Calculated properties

With r2SCAN+rVV10, we obtain for cubic SrZrO3 (space group Pm-3m, cubic) an electron density-of-states effective mass of 1.46 m0, a hole DOS mass of 5.75 m0, a smallest splitting between the lowest and next conduction bands near the conduction band minimum of 0.00 eV, a lightest principal electron mass of 0.54 m0, a heaviest principal electron mass of 0.54 m0 and an energy separation between the CBM and the opposite-spin conduction band edge of 0.00 eV. Calculations on tetragonal SrZnSe2 (space group I-42d, tetragonal) with r2SCAN+rVV10, without spin-orbit coupling, at 300 K yield an electron density-of-states effective mass of 0.20 m0 and a hole DOS mass of 0.59 m0. With r2SCAN+rVV10, we obtain for rhombohedral ordered Mg0.5Cd0.5O (space group R-3m, rhombohedral) an electron density-of-states effective mass of 0.26 m0, a hole DOS mass of 10.62 m0, a smallest splitting between the lowest and next conduction bands near the conduction band minimum of 4.68 eV, a lightest principal electron mass of 0.24 m0, a heaviest principal electron mass of 0.27 m0 and an energy separation between the CBM and the opposite-spin conduction band edge of 0.00 eV. With r2SCAN+rVV10, without spin-orbit coupling, at 300 K, we obtain for CdAu2SnTe2Se2 (space group C2) an electron density-of-states effective mass of 1.06 m0 and a hole DOS mass of 1.39 m0. With r2SCAN+rVV10, we obtain for 2H-AgAlO2 an electron density-of-states effective mass of 0.66 m0, a hole DOS mass of 17.20 m0, a smallest splitting between the lowest and next conduction bands near the conduction band minimum of 1.45 eV, a lightest principal electron mass of 0.27 m0, a heaviest principal electron mass of 1.08 m0 and an energy separation between the CBM and the opposite-spin conduction band edge of 0.00 eV. Calculations on tetragonal Bi2O2Se (space group I4/mmm, tetragonal) with r2SCAN meta-GGA yield an electron density-of-states effective mass of 0.21 m0, a hole DOS mass of 4.25 m0, an averaged hole mass from the r2SCAN meta-GGA of 0.73 m0, a smallest splitting between the lowest and next conduction bands near the conduction band minimum of 3.69 eV, a lightest principal electron mass of 0.15 m0 and a heaviest principal electron mass of 0.40 m0. Experiment gives Bi2O2Se (I4/mmm) a hole mass of 2.41 m_e (single crystal, longitudinal, ARPES) and an electron mass of 0.37 m_e (along c). With r2SCAN+rVV10, we obtain for orthorhombic K2AuBi (space group Cmcm, orthorhombic) an electron density-of-states effective mass of 0.47 m0, a hole DOS mass of 1.41 m0, a smallest splitting between the lowest and next conduction bands near the conduction band minimum of 0.16 eV, a lightest principal electron mass of 0.19 m0, a heaviest principal electron mass of 0.88 m0 and an energy separation between the CBM and the opposite-spin conduction band edge of 0.00 eV. With r2SCAN+rVV10, we obtain for orthorhombic MgSiAsP (space group I212121, orthorhombic) an electron density-of-states effective mass of 0.35 m0, a hole DOS mass of 0.46 m0, a smallest splitting between the lowest and next conduction bands near the conduction band minimum of 1.06 eV, a lightest principal electron mass of 0.34 m0, a heaviest principal electron mass of 0.38 m0 and an energy separation between the CBM and the opposite-spin conduction band edge of 0.00 eV. With r2SCAN+rVV10, without spin-orbit coupling, at 300 K, we obtain for cubic Cs2MgFe(CN)6 (space group Fm-3m, cubic) an electron density-of-states effective mass of 6.21 m0 and a hole DOS mass of 12.68 m0. Calculations on monoclinic Li4Sr3Si2N6 (space group C2/m, monoclinic) with r2SCAN+rVV10, without spin-orbit coupling, at 300 K yield an electron density-of-states effective mass of 1.35 m0 and a hole DOS mass of 2.26 m0. With r2SCAN+U, without spin-orbit coupling, at 300 K, we obtain for tetragonal Sc2MoO6 (space group P42/mnm, tetragonal) an electron density-of-states effective mass of 4.29 m0 and a hole DOS mass of 2.18 m0. With r2SCAN+rVV10, we obtain for zinc-blende GaP (space group F-43m, cubic) an electron density-of-states effective mass of 1.32 m0, a hole DOS mass of 1.38 m0, a smallest splitting between the lowest and next conduction bands near the conduction band minimum of 0.21 eV, a lightest principal electron mass of 0.34 m0, a heaviest principal electron mass of 0.34 m0 and an energy separation between the CBM and the opposite-spin conduction band edge of 0.00 eV. Measurements on it find an electron mass of 0.34 m_e (zincblende). With r2SCAN meta-GGA, we obtain for Au7PS6 (space group P213) an electron density-of-states effective mass of 5.75 m0, a hole DOS mass of 8.36 m0, a smallest splitting between the lowest and next conduction bands near the conduction band minimum of 0.00 eV, a lightest principal electron mass of 4.10 m0, a heaviest principal electron mass of 4.10 m0 and an energy separation between the CBM and the opposite-spin conduction band edge of 0.00 eV. With r2SCAN+rVV10, we obtain for orthorhombic LiScGeO4 (space group Pnma, orthorhombic) an electron density-of-states effective mass of 0.62 m0, a hole DOS mass of 4.81 m0, a smallest splitting between the lowest and next conduction bands near the conduction band minimum of 0.48 eV, a lightest principal electron mass of 0.58 m0, a heaviest principal electron mass of 0.74 m0 and an energy separation between the CBM and the opposite-spin conduction band edge of 0.00 eV. With r2SCAN+rVV10, we obtain for cubic Sc2Ti2O7 (space group Fd-3m, cubic) an electron density-of-states effective mass of 1.29 m0, a hole DOS mass of 4.92 m0, a smallest splitting between the lowest and next conduction bands near the conduction band minimum of 0.37 eV, a lightest principal electron mass of 1.44 m0, a heaviest principal electron mass of 1.44 m0 and an energy separation between the CBM and the opposite-spin conduction band edge of 0.00 eV. Calculations on orthorhombic TiGeTe4 (space group Cmc21, orthorhombic) with r2SCAN meta-GGA yield an electron density-of-states effective mass of 0.92 m0, a hole DOS mass of 0.77 m0, an averaged hole mass from the r2SCAN meta-GGA of 0.62 m0, a smallest splitting between the lowest and next conduction bands near the conduction band minimum of 0.00 eV, a lightest principal electron mass of 0.37 m0 and a heaviest principal electron mass of 0.70 m0. Calculations on cubic PbTiO3 (space group Pm-3m) with r2SCAN meta-GGA yield an electron density-of-states effective mass of 5.93 m0, a hole DOS mass of 1.12 m0, an averaged hole mass from the r2SCAN meta-GGA of 0.48 m0, a smallest splitting between the lowest and next conduction bands near the conduction band minimum of 0.00 eV, a lightest principal electron mass of 0.75 m0 and a heaviest principal electron mass of 0.75 m0. With r2SCAN+rVV10, we obtain for CuIn2AsTe2 (space group I-4m2) an electron density-of-states effective mass of 0.03 m0, a hole DOS mass of 1.07 m0, a smallest splitting between the lowest and next conduction bands near the conduction band minimum of 1.35 eV, a lightest principal electron mass of 0.03 m0, a heaviest principal electron mass of 0.04 m0 and an energy separation between the CBM and the opposite-spin conduction band edge of 0.00 eV. With r2SCAN meta-GGA, we obtain for cubic Na3SbSe4 an electron density-of-states effective mass of 0.59 m0, a hole DOS mass of 2.55 m0, a smallest splitting between the lowest and next conduction bands near the conduction band minimum of 2.08 eV, a lightest principal electron mass of 0.62 m0, a heaviest principal electron mass of 0.62 m0 and an energy separation between the CBM and the opposite-spin conduction band edge of 0.00 eV. Calculations on LiN3 (space group C2/m) with r2SCAN+rVV10, without spin-orbit coupling, at 300 K yield an electron density-of-states effective mass of 2.44 m0 and a hole DOS mass of 3.63 m0. Calculations on monoclinic AgW2SbO8 (space group C2/m, monoclinic) with r2SCAN+rVV10 yield an electron density-of-states effective mass of 7.80 m0, a hole DOS mass of 2.39 m0, a smallest splitting between the lowest and next conduction bands near the conduction band minimum of 0.08 eV, a lightest principal electron mass of 6.25 m0, a heaviest principal electron mass of 8.96 m0 and an energy separation between the CBM and the opposite-spin conduction band edge of 0.00 eV. Calculations on Bi2MnSe4 (space group R-3m) with r2SCAN+rVV10 yield an electron density-of-states effective mass of 0.14 m0, a hole DOS mass of 1.60 m0, a smallest splitting between the lowest and next conduction bands near the conduction band minimum of 0.63 eV, a lightest principal electron mass of 0.14 m0, a heaviest principal electron mass of 0.74 m0 and an energy separation between the CBM and the opposite-spin conduction band edge of 0.17 eV. With a calculation of effective masses (r2SCAN on HSE06's structure, without spin-orbit coupling), we obtain for TlTaO3 (space group C2/m) an electron density-of-states effective mass of 0.96 m0, a hole DOS mass of 2.65 m0, a direction-averaged hole mass of 2.33 m0, a smallest splitting between the lowest and next conduction bands near the conduction band minimum of 0.60 eV, a lightest principal electron mass of 0.55 m0 and a heaviest principal electron mass of 1.46 m0. With r2SCAN meta-GGA, we obtain for monoclinic InGa2AlO6 (space group C2/c, monoclinic) an electron density-of-states effective mass of 0.29 m0, a hole DOS mass of 5.93 m0, a smallest splitting between the lowest and next conduction bands near the conduction band minimum of 3.33 eV, a lightest principal electron mass of 0.28 m0, a heaviest principal electron mass of 0.31 m0 and an energy separation between the CBM and the opposite-spin conduction band edge of 0.00 eV.